Computed values

- ordered Cd₀.₅Zn₀.₅Se₀.₂₅S₀.₇₅ in C2, no. 5: Stillinger-Weber (force field) bulk modulus 70 GPa
- ordered MgS₀.₂Se₀.₂Te₀.₆ in R3m, no. 160: PBEsol calculated band-gap energy 1.59 eV
- HfPdAgAl in F4̄3m, no. 216, pressure: 20 GPa: HSE06 calculated band-gap energy 0.00 eV
- ordered KI₀.₂₅Cl₀.₂₅Br₀.₅ in I4̄, no. 82, +2.25% equibiaxial strain in (001): GW (G₀W₀@r2SCAN) calculated band-gap energy 6.81 eV
- Cd₅MgSe₄Te₂ in P3m1, no. 156: PET-OMat-S (machine-learned potential) E_f -0.66 eV/atom
- ReAg₈ in I4/mmm, no. 139: AM05 magnetization M 0.24 μB/atom
- Zn₃MoN₄ in Pmn2₁, no. 31, -1% equibiaxial strain in (001): vdW-DF-cx average volume per atom 12.1 Å^3/atom; vs lab value: unstrained Zn3MoN4 (Pmn21): volume = 12.33 Å³/atom (295 K, diffraction)
- ordered Hf₀.₅Ti₁.₅C in Pm, no. 6: r2SCAN+SOC E_f -0.76 eV/atom
- Ba2NI in R-3m: PET-OMAD-S (machine-learned potential) lowest zone-centre optic mode frequency (negative when imaginary) 52.62 cm^-1
- Y₂SeO₅ in Aem2, no. 39: HISS+SOC calculated direct band gap 5.155 eV
- CsZnAs in P6̄m2, no. 187: PBEsol+D3(BJ)+SOC calculated band-gap energy 0.16 eV
- ordered SnHgSe₀.₅Te₁.₅ in R3m, no. 160: LDA average DOS within approximately ±0.2 eV of the Fermi level 0.360 states/eV per atom
- SrCaPbSnO₆ in Pc, no. 7: MACE-MPA-0 (machine-learned potential) bulk modulus 126 GPa
- B₇N₅P₂ in I4̄m2, no. 119: TASK calculated band-gap energy 1.00 eV
- γ-GaSe, uniaxially strained by -0.8% along [112̄0]: r²SCAN calculated direct band gap 1.591 eV; vs lab value: unstrained GaSe (R3m): band gap = 2.1 eV (Photoluminescence)
- MoW₅ in C2/m, no. 12: PET-OMat-S (machine-learned potential) lowest zone-centre optic mode frequency (negative when imaginary) 123.2 cm^-1